Calculated properties

r2SCAN meta-GGA gives Fe₂Co₂Ni (space group R3m) a volume per atom of 11.2 A^3/atom.
SOGGA11 predicts that LuScMnFe3C4 (space group C2) has a volume per atom of 11.1 A^3/atom.
DFT (PBEsol) gives CaO₂ (space group Immm) a volume per atom of 12.5 A^3/atom.
DFT (PBEsol) gives U₂Ir₂In (space group P4/mbm) a volume per atom of 20.0 A^3/atom.
MACE-MPA-0 (machine-learned potential) predicts that Nb₈Zn₂C₄AsP (space group Imm2) has a volume per atom of 14.5 A^3/atom.
SevenNet-0 (machine-learned potential) predicts that VIr5 (space group Amm2) has a volume per atom of 14.3 A^3/atom.
r2SCAN meta-GGA gives MgNi₅As₂ (space group C2/m) a volume per atom of 13.2 A^3/atom.
SevenNet-0 (machine-learned potential) predicts that Ta₃WMo (space group C2/m) has a volume per atom of 17.3 A^3/atom.
PET-MAD-S 1.6 (machine-learned potential) predicts that ordered Ga₀.₅Al₀.₅Bi (space group R3m) has a volume per atom of 32.3 A^3/atom.
AM05 gives Sr₂NiMoO₆ (space group Fm-3m) a volume per atom of 12.0 A^3/atom. When Sr2NiMoO6 (I4/m) is measured, the volume is 12.16 Å³/atom (diffraction).
PBEsol+D3(BJ) predicts that NaCl has a volume per atom of 20.7 A^3/atom. In experiments on it, the volume is 22.19 Å³/atom (diffraction).
PET-OMAD-S (machine-learned potential) predicts that ordered In₀.₂₅Al₀.₂₅Ga₀.₅P₀.₇₅Sb₀.₂₅ (space group Pm) has a volume per atom of 23.5 A^3/atom.
DFT (PBEsol) gives TlCdAsBr₆ (space group P312) a volume per atom of 33.1 A^3/atom.
DFT (PBEsol) predicts that Cs2KI3 (space group P-3m1) has a volume per atom of 51.2 A^3/atom.
DFT (PBEsol) gives Sc₅InSb₂Te₄ (space group P1) a volume per atom of 25.8 A^3/atom.
r2SCAN meta-GGA predicts that ScCr2Ga4 (space group I4/mmm) has a volume per atom of 14.7 A^3/atom.